Computed values

Task: estimate the PET-MAD-S 1.6 (machine-learned potential) result for TiTaNb$_2$N$_4$ (space group P3m1) (under biaxial strain of +3% in the (0001) plane).
Answer: strain energy E$_s$ 34.85 meV atom⁻¹ and avg. in-plane stress (+ = tension) 17.27 GPa

Task: estimate the DFT (PBE) result for HfZr$_4$CN$_4$ (space group R3m) (under biaxial strain of +3% in the (0001) plane).
Answer: mean atomic volume 12.7 Å³ per atom

Task: estimate the rev-vdW-DF2 result for RhAl3 (space group Pm-3m).
Answer: DOS near E$_F$ (about ±0.2 eV) 0.316 states/eV per atom, Fermi-surface average of v$_F$ 6.281 10⁵ m/s, G$_{Hill}$ 43.00 GPa, Young's modulus (Voigt–Reuss–Hill average) 116.7 GPa, elastic stiffness c11 201.4 GPa and elastic stiffness c12 102.9 GPa

Task: estimate the DFT (PBEsol) result for Zr3Si3N8 (space group P31c).
Answer: m$_e$* 1.54 m_0

Task: estimate the GFN1-xTB (tight binding) result for ordered Sn$_{0.25}$Si$_{0.75}$C (space group P$\bar{4}$3m) (-1.6% uniaxial deformation along [111]) (remark: doubtful).
Answer: harmonic average of the effective mass of holes over crystal directions 1.115 m_0

Task: estimate the DFT (PBE) result for Dy$_3$CoGaSe$_7$ (space group P6$_3$).
Answer: a-axis length 9.954 Å and c 6.499 Å

When unstrained Ge2N2O (Cmc21) is measured, the volume is 13.68 Å³/atom (diffraction).
Q: What does PET-OMat-S (machine-learned potential) give for Ge$_2$N$_2$O (space group Cmc2$_1$) (-1.2% uniaxial deformation along [001])?
A: The mean atomic volume is 14.1 Å³ per atom.

Task: estimate the DFT (PBEsol) result for ZnGa$_2$Se$_4$ (space group Ama2) (under biaxial strain of +1% in the (001) plane).
Answer: largest Se–ligand distance in the first coordination shell 2.488 Å and ε$_⊥$ (normal to the (001) plane) -0.881 %

Q: What does DFT (PBE) give for In3Pb2 (space group C2/m)?
A: The average of the 12 shortest interatomic distances from the Pb site is 3.465 Å.

Task: estimate the DFT (PBE) result for Ta2O5 (space group Pmmn) (-1.5% uniaxial strain along [010]).
Answer: m$_e$* 0.48 m_0

Task: estimate the DFT (LDA) result for Cd$_3$Zn$_3$S$_5$Se (space group P3m1).
Answer: E$_{form}$ -0.74 eV per atom

Task: estimate the DFT (PBE) result for spinel-type Li$_2$MoO$_4$.
Answer: compression modulus 65 GPa

Task: estimate the PET-OMat-S (machine-learned potential) result for HfVN$_2$ (space group P$\bar{3}$m1).
Answer: mean atomic volume 10.7 Å³ per atom

Task: estimate the DFT (PBEsol) result for BaPd2PSb (space group P4mm).
Answer: DOS near E$_F$ (about ±0.2 eV) 0.343 states/eV per atom

Task: estimate the DFT (PBE) result for InAl2N3 (space group Cm).
Answer: m$_e$* 0.21 m_0

Q: What does MACE-MPA-0 (machine-learned potential) give for Ti$_2$NbVN$_4$ (space group C2/m)?
A: The G$_{Hill}$ is 129.3 GPa, the Young's modulus (Voigt–Reuss–Hill average) is 328.6 GPa, the ν$_H$ is 0.271, the longitudinal acoustic velocity (polycrystalline average) is 8.038 km/s, the v$_t$ (polycrystal) is 4.508 km/s and the Debye characteristic temperature from elastic data is 701.7 K.

Q: What does PET-OMAD-S (machine-learned potential) give for Zr$_3$VC$_2$N$_2$ (space group R3m) (remark: without LO-TO splitting)?
A: The highest optical phonon frequency at Γ is 648 cm⁻¹.

Task: estimate the LDA+U result for Li$_2$TaSbO$_6$ (space group R$\bar{3}$).
Answer: harmonic average of the effective mass of holes over crystal directions 1.944 m_0

Q: What does DFT (r2SCAN) give for NiCu2Be (space group P4/mmm) (on the lattice of NiCu2Zn)?
A: The DOS near E$_F$ (about ±0.2 eV) is 0.298 states/eV per atom, the Fermi-surface average of v$_F$ is 6.431 10⁵ m/s and the maximum spin magnetic moment on a single atom is 0.000 Bohr magnetons.

Q: What does DFT (PBEsol) give for Ga$_4$Cl$_7$ (space group R$\bar{3}$m)?
A: The calculated direct band gap is 2.986 eV.

Q: What does PET-OMat-S (machine-learned potential) give for FeCoB2 (space group I-4m2) (remark: without LO-TO splitting)?
A: The highest optical phonon frequency at Γ is 732 cm⁻¹.

Task: estimate the DFT (PBE) result for InB$_2$P$_3$ (space group R3).
Answer: E$_{form}$ 0.06 eV per atom

Task: estimate the PET-MAD-S 1.6 (machine-learned potential) result for ordered Sn$_{2.5}$Ge$_{1.5}$Pb (space group Cm) (remark: without LO-TO splitting).
Answer: highest optical phonon frequency at Γ 238 cm⁻¹

Task: estimate the DFT (PBE) result for PbSiC2 (space group P3m1).
Answer: mean atomic volume 14.4 Å³ per atom